Simulation summary

Within r2SCAN with independent particles and HSE06's gap, where absorption reaches 1 per μm, zinc orthosilicate-II (gap: HSE06, wavelength: 589, thickness: 500) (remark: by direct transitions alone, 0.25 eV above the indirect gap) is found to have an absorption onset (α = 1 μm⁻¹) of 4.99 eV.

K5V3F20 (C2/m) was studied in HSE06, where its calculated Eg (direct) equals 3.21 eV.

Within r2SCAN+rVV10, KNa2Bi (Fm-3m, cubic) is found to have an enthalpy of formation of -0.5 eV per atom.

silicon(IV) selenide (SiSe2) (I-42d, tetragonal) was studied in r2SCAN+rVV10, where its total magnetic moment per atom equals 0.0 Bohr magnetons per atom.

LaFeN2 (I-42d) was studied in r2SCAN+rVV10, where its conduction-band effective mass equals 2.23 m₀.

TbOsPO (P4/nmm, tetragonal) was studied in PBEsol, Reuss's bound at 300 K, where its Reuss-averaged bulk modulus at 300 K (PBEsol) equals 119 GPa.

Within HSE06, SiHI (P21/m) is found to have a calculated energy gap of 2.2 eV.

MgAgGa (Pnma, orthorhombic) was studied in r2SCAN, for the best-conducting or the mean polarisation, where its lowest plasmon energy ħω_p (highest-conductivity or averaged polarization) equals 11.03 eV.

Within PBEsol, sodium zinc antimonide (NaZnSb) (P4/nmm, tetragonal) is found to have an intrinsic resistivity at 300 K of 339 μΩ cm.

Within rev-vdW-DF2, MoAsTe2 (P-3m1, trigonal) is found to have a density ρ of 6.97 g/cm³ and an energy relative to the most stable decomposition products of 9 meV per atom.

D023-ZrGa3 (I4/mmm, tetragonal) was studied in PBEsol, where its intrinsic resistivity at 300 K equals 12 μΩ cm.

Within HSE06, layered lithium chromite is found to have a total magnetic moment per atom of 0.0 Bohr magnetons per atom.

Ac3MgAlS7 (P63, hexagonal) was studied in r²SCAN, where its enthalpy of formation equals -2.2 eV per atom.

Hf2GaSb3 (P-4m2, tetragonal) was studied in PBEsol, where its density ρ equals 10.18 g/cm³ and its DOS at EF equals 0.36 per eV per atom.

lanthanum orthoarsenate (LaAsO4) (I41/a, tetragonal) was studied in HSE06, where its calculated energy gap equals 6.3 eV.

LaOsSi (P213) was studied in r²SCAN, where its mean atomic volume equals 22 A^3/atom.

Within r2SCAN, of the electrons alone, at long wavelengths, Na5Li2P5O16 (C2/c, monoclinic) is found to have a n_max − n_min of 0.039 and an index of refraction of 1.512.

Within r2SCAN, of the electrons alone, at long wavelengths, PtSnS (Pca21) is found to have an index of refraction of 4.120 and a n_max − n_min of 0.094.

SrAg2GeSe4 (I222, orthorhombic) was studied in HSE06, where its calculated energy gap equals 0.8 eV.

Within r²SCAN, Na2YInO4 (C2/m, monoclinic) is found to have an enthalpy of formation of -2.4 eV per atom.

cubic Laves phase LuAl2 (Fd-3m, cubic) was studied in r²SCAN, where its mean atomic volume equals 19 A^3/atom.

LiSbTeO6 (R3, rhombohedral) was studied in r²SCAN, where its density ρ equals 5.92 g/cm³, its energy relative to the most stable decomposition products equals 14 meV per atom and its cohesive energy equals 4.04 eV per atom.

FeSi-type PtGa was studied in r²SCAN, where its enthalpy of formation equals -0.7 eV per atom. In the lab, it shows a formation enthalpy of -115 kJ/mol, or -0.594 eV per atom (give or take 0.024, by direct synthesis calorimetry).

Li3Sn (P63/mmc, hexagonal) was studied in r²SCAN, where its hyperbolic window width ΔE equals 0.00 eV, its C* equals 14, its L* colour parameter equals 60, its CIELAB red–green component equals 8, its CIE 1976 colour parameter b* equals -11 and its lowest plasma energy Ep over electric-field directions equals 3.55 eV.